DFT results

TiTaSiGe [No. 25], +1.6% biaxial strain in the (010) plane
functional: PET-OMAD-S (machine-learned potential)
energy relative to the unstrained structure: 4.102 meV per atom
average in-plane normal stress (+ tensile, − compressive): 2.680 GPa

Al2PAs [R3m]
functional: PET-MAD-S 1.6 (machine-learned potential)
C44: 38.01 GPa

Al8N5P3 [No. 156]
functional: PET-OMat-S (machine-learned potential)
volume: 14 Å3/atom

ZrSi3O8 [No. 21]
functional: DFT-PBEsol
heat of formation: -2.8 eV atom⁻¹

PbGe [P63mc]
functional: DFT-PBEsol
volume: 31 Å3/atom

Ga4AlN5 [No. 8]
functional: HSE06@PBE
calculated energy band gap: 3.2 eV
expt.: Al0.2Ga0.8N (alloy, P63mc): band gap = 3.81 eV (film, photoluminescence peak)

Sb3AlAs4 [No. 25]
functional: DFT-r2SCAN
near-Fermi-level density of states (DOS, window half-width ≈ 0.2 eV): 0.155 states/eV per atom

SnGe2C [No. 156]
functional: rev-vdW-DF2
near-Fermi-level density of states (DOS, window half-width ≈ 0.2 eV): 0.442 states/eV per atom
Fermi-surface average of vF: 7.300 10⁵ m/s